Computed values

InZnAgMn (space group P4mm, tetragonal), uniaxial strain ε = -2.25% along [110] by PET-OMat-S (machine-learned potential) (remark: doubtful: it relaxed to a cell whose proportions differ from the given one's by over 8%) -> volume 16.8 Å³ per atom
Cs2ScAlTe4 (space group C2) by GGA-PBEsol -> volume 40.9 Å³ per atom
Al3NiRu2 (space group P-3m1, trigonal) by optB88-vdW -> volume 13.1 Å³ per atom
CdZnCa8Ba2 (space group I4/mmm, tetragonal) by HSE12s -> volume 42.0 Å³ per atom
Cd4Mg2S3Se3 (space group P3m1, trigonal), (0001) biaxial strain, ε = +1% by DFT-LDA -> volume 25.6 Å³ per atom
Sr6GeO8 (space group Fm-3m) by HSE -> volume 16.8 Å³ per atom
BSe (space group P-3m1, trigonal) by SevenNet-0+D3(BJ) (machine-learned potential) (remark: doubtful: it relaxed to a cell whose proportions differ from the given one's by over 8%) -> volume 15.7 Å³ per atom
Ti4GaC2Se (space group P-6m2) by r2SCAN+SOC -> volume 13.6 Å³ per atom
hcp Pt (space group P6_3/mmc, hexagonal) by HSE -> volume 15.3 Å³ per atom [lab value: Pt (Fm-3m): volume 15.09 Å³/atom (diffraction)]
LiYCl4 (space group C2/m) by PET-MAD-S 1.6+D3(BJ) (machine-learned potential) -> volume 24.7 Å³ per atom
Pt2Rh (space group P-3m1) by DFT-LDA -> volume 14.3 Å³ per atom
HfS2 (space group Pbcn, orthorhombic) by r²SCAN -> volume 22.0 Å³ per atom
Ga2SrO4 (space group P2_1, monoclinic) by GGA-PBEsol -> volume 14.3 Å³ per atom [lab value: Ga2SrO4 (P21/c): volume 14.42 Å³/atom (diffraction)]
Sc2S2Se (space group Immm, orthorhombic) by rev-vdW-DF2 -> volume 22.3 Å³ per atom
Al3Zn3Sb2AsSe3 (space group Cm, monoclinic) by r²SCAN -> volume 25.0 Å³ per atom
Al2Ga2La (space group I4/mmm, tetragonal) by GGA-PBEsol -> volume 19.8 Å³ per atom
ZnBa2O2Cl2 (space group C2/m, monoclinic) by DFT-LDA -> volume 21.0 Å³ per atom
CdCsP (space group P6_3/mmc, hexagonal) by GGA-PBEsol -> volume 31.5 Å³ per atom
Ti3Ir2AgGaAl2 (space group Amm2) by r2SCAN+D3(BJ)-ATM -> volume 15.3 Å³ per atom
In4GaAs4N (space group Imm2, orthorhombic) by HSE -> volume 24.3 Å³ per atom
SnCuYS3 (space group P2_1/m, monoclinic) by SevenNet-l3i5 (machine-learned potential) -> volume 22.0 Å³ per atom
YRhAgZn (space group F-43m) by GGA-PBEsol -> volume 17.5 Å³ per atom
Mg3BeS2Se2 (space group R3m) by r²SCAN -> volume 22.3 Å³ per atom
PdPt2NiV2 (space group Pmm2, orthorhombic) by vdW-DF-cx -> volume 13.5 Å³ per atom